DFT results

TlLu3Sc4O12 (Pm) by DFT-HSE06 => cell volume per atom 12 Å^3/atom
hexagonal Cs3NiCl5 (P6_3/mcm) by r²SCAN+U => cell volume per atom 32 Å^3/atom
LiHfIrSn (F-43m) by DFT-r2SCAN => cell volume per atom 17 Å^3/atom
YMg2Be3Si3 (P-6m2) by DFT-r2SCAN => cell volume per atom 16 Å^3/atom
monoclinic Sc2InCl5F2 (P2/m) by r²SCAN+rVV10 => cell volume per atom 26 Å^3/atom
Na4CuO4 (C2/m) by DFT-r2SCAN => cell volume per atom 13 Å^3/atom
BiB2AsO6 (P1) by DFT-HSE06 => cell volume per atom 13 Å^3/atom
CsCuCoF6 (P21) by r²SCAN+rVV10 => cell volume per atom 15 Å^3/atom
orthorhombic Lu3BC3 (Cmcm) by DFT-r2SCAN => cell volume per atom 14 Å^3/atom
tetragonal HBO2 (metaboric acid) (P4_1) by r²SCAN+rVV10 => cell volume per atom 7 Å^3/atom [experiment: HBO2 (P21/c): volume = 8.87 Å³/atom (diffraction)]
BaCaAs (I4/mmm) by r²SCAN+rVV10 => cell volume per atom 32 Å^3/atom
orthorhombic CsCu2VS4 (Pma2) by r²SCAN+rVV10 => cell volume per atom 26 Å^3/atom